trigonal ordered Ge0.5Sn0.5TaC (space group P3m1, No. 156), under biaxial strain of +0.5% in the (0001) plane by MACE-MPA-0 (machine-learned potential) => average volume per atom 16.9 Å³/atom
tetragonal NiO (space group P4_2/mmc, No. 131), +1% strain applied along the [100] axis by SevenNet-l3i5 (machine-learned potential) (remark: without LO-TO splitting) => highest phonon wavenumber at q = 0 (without LO–TO splitting) 449 cm^-1; vs measured: unstrained NiO (R-3m): highest zone-centre phonon = 398.6 cm⁻¹ (295 K, infrared reflectivity)
cinnabar-type HgO by r²SCAN+rVV10 => orientationally averaged effective hole mass (harmonic average) 1.525 m_e
MoReSn2S8 (space group P3m1), +3% biaxial strain in the (0001) plane by DFT-LDA => D(E) averaged from about 0.4 eV below to about 0.4 eV above E_F 0.249 states/eV per atom
tetragonal Y6Mn7Al16 (space group I4/mmm, No. 139) by GGA-PBE => magnetic moment 0.02 μB/atom
SrGa2Al2 (space group C2/m) by r²SCAN+rVV10 (remark: doubtful: it includes the strain energy of another functional's geometry) => ΔH_f -0.37 eV/atom
monoclinic TiTaNbN3 (space group C2, No. 5) by DFT-LDA => D(E) averaged from about 0.4 eV below to about 0.4 eV above E_F 0.410 states/eV per atom
monoclinic Ti5Cr2N7 (space group C2/m, No. 12), C2/m ordering, 48% unlike pairs by GGA-PBEsol => average volume per atom 9.0 Å³/atom
SnZnO2 (space group Cm), at 12 GPa by DFT-LDA => relative enthalpy ΔH vs. the R-3m polymorph -98.78 meV atom⁻¹
2H-WSe2 (space group P63/mmc), +4.5% shear strain between [1-100] and [0001] by GFN1-xTB (tight binding) => orientationally averaged effective hole mass (harmonic average) 0.771 m_e, energy relative to the unstrained structure 1.860 meV atom⁻¹, stress in shear 0.626 GPa; vs measured: WSe2 (1H monolayer, P63/mmc): hole mass = 0.4 m_e (monolayer, doped, scanning SET compressibility)
trigonal ordered In0.5Ga0.25Al0.25P (space group P3m1, No. 156) by GGA-PBE => ΔH_f -0.34 eV/atom
HfTiS4 (space group P-4m2), at 8 GPa by GGA-PBE => average volume per atom 18.1 Å³/atom